First-principles data

When In3Ag5O4 (space group C2/m) is calculated with PBE, the volume is 20.4 Å³/atom.
When ordered GaP0.5As0.5 (space group Pmn2_1) (-1% biaxial strain in the (001) plane) is calculated with r²SCAN, the volume is 21.2 Å³/atom.
When V6AlSb (space group Pm-3) (+1.5% biaxial strain in the (111) plane) is calculated with PET-OMat-S (machine-learned potential), the volume is 14.7 Å³/atom.
When GeSSe (space group P3m1) is calculated with PET-MAD-S 1.6+D3(BJ) (machine-learned potential), the volume is 21.1 Å³/atom.
In the lab, unstrained FeCo2In (Fm-3m) shows a volume of 11.67 Å³/atom (diffraction). When Heusler FeCo2In (+1.5% biaxial strain in the (001) plane) is calculated with PBEsol, the volume is 12.9 Å³/atom.
When ordered InSe0.5S0.5 (space group Pmn2_1) is calculated with LDA (remark: doubtful: it relaxed to a cell whose proportions differ from the given one's by over 8%), the volume is 23.7 Å³/atom.
When Al2PAs (space group R3m) (-1.2% biaxial strain in the (11-20) plane) is calculated with PBEsol, the volume is 21.3 Å³/atom.
We ran PET-OMat-S (machine-learned potential) on FeCoSi4 (space group R-3m) (-1.2% uniaxial strain along [1-100]) and found that its volume is 12.9 Å³/atom.
When Pb2TiSnO6 (space group I4/m) (-0.5% biaxial strain in the (110) plane) is calculated with SevenNet-0 (machine-learned potential), the volume is 13.2 Å³/atom.
Measurements on La5Si3 (I4/mcm) find a volume of 28.05 Å³/atom (diffraction). When La5Si3 (space group I4/mcm) is calculated with LDA, the volume is 26.5 Å³/atom.
We ran rigid-ion Morse (force field) on ordered Sn0.5Ge0.5O2 (space group Pmn2_1) (+1% uniaxial strain along [100]) and found that its volume is 10.7 Å³/atom.
Measurements on Ta (Im-3m) at ambient pressure find a volume of 18.06 Å³/atom (diffraction). When Ta (space group Im-3m) (at 2 GPa) is calculated with EAM (force field), the volume is 17.8 Å³/atom.
We ran PBE+D3(BJ) on ordered W0.25Mo0.75S1.75Se0.25 (space group P3m1) (+2% biaxial strain in the (0001) plane) and found that its volume is 18.2 Å³/atom.
When In2Al2NAs3 (space group R3m) is calculated with LDA, the volume is 21.7 Å³/atom.
We ran MACE-MPA-0 (machine-learned potential) on Ta3Ir3Ge2Si (space group P-6) and found that its volume is 15.4 Å³/atom.
We ran MACE-MPA-0 (machine-learned potential) on Hf3Ta3Al2C4 (space group P3m1) and found that its volume is 14.2 Å³/atom.